First-principles data

crystal; symmetry; case; lab value; theory; remark; result
InAlN2; P3m1; +0.75% uniaxial strain along [0001]; -; GGA-PBEsol; -; "E(ε) − E(0) 0.596 meV atom⁻¹; longitudinal stress in uniaxial tension (+) or compression (−) 2.128 GPa"
Sc2In2GaN5; R3m; -; -; TPSS; doubtful: it includes the strain energy of another functional's geometry; enthalpy of formation -0.68 eV per atom
GdO₆ReSr₂; Fm3̄m; -; -; PBE+U; -; cell length a 8.419 angstrom
ClINi; -; sheet, in-plane strain: +1.2%, biaxial; -; GGA-PBEsol; doubtful; "largest atomic spin magnetic moment 1.318 μB; E(ε) − E(0) 1.606 meV atom⁻¹"
rutile GeO2; P42/mnm; at 5 GPa; GeO2 (rutile, P42/mnm) at ambient pressure: band gap 4.6 eV (single crystal, spectroscopic ellipsometry); LDA; -; calculated band gap 1.97 eV
AgAsClIn; I2₁2₁2₁; -1% (001) biaxial strain; -; optB88-vdW; -; "E(ε) − E(0) 0.554 meV atom⁻¹; average in-plane normal stress (+ tensile, − compressive) -0.317 GPa"
ordered Sn₀.₅Si₀.₅O₂; Cmmm; at 8 gigapascals; -; r2SCAN+rVV10; -; volume 9.5 Å³ per atom
NbP; P-6m2; -; -; PET-OMAD-S (machine-learned potential); -; total energy with respect to the I41md structure 4.98 meV atom⁻¹
Al₂Co₂Cu₃; R3m; -; -; GGA-PBE; -; "density of states within about 0.2 eV of the Fermi energy 0.715 states/eV per atom; spin polarization near the Fermi level -48.34 %; largest atomic spin magnetic moment 1.653 μB"
ferroelectric LiO₃Ta; R3c; -4.5% (0001) biaxial strain; -; GGA-PBEsol; -; out-of-plane strain ε⊥ for the (0001) orientation 3.003 %
wurtzite GaAs; P63mc; +2% biaxial strain in the (10-10) plane, other dimensions held; unstrained GaAs (zincblende, F-43m): band gap 1.4 eV; HSE06@PBE; -; calculated direct gap Eg,dir 0.805 eV
B5P3As2; R3m; -; -; GFN1-xTB (tight binding); -; electron effective mass m* 0.44 m₀